With PBE, we obtain for beta-tridymite SiO2 (ε_biax = -0.8% in the (10-10) plane) a mean atomic volume of 17.5 Å3/atom. As measured, unstrained SiO2 (P63/mmc) has a volume of 15.23 Å³/atom (diffraction).
Calculations on Sc3Ga2N5 (C2/m) (ε_biax = -0.75% in the (001) plane) with PBEsol yield a mean atomic volume of 10.5 Å3/atom.
With LAK, we obtain for CsMnBi (P4/nmm) a mean atomic volume of 38.8 Å3/atom.
Calculations on CoPd (P3m1) (+1.2% uniaxial strain parallel to [0001]) with PBE yield a mean atomic volume of 13.5 Å3/atom.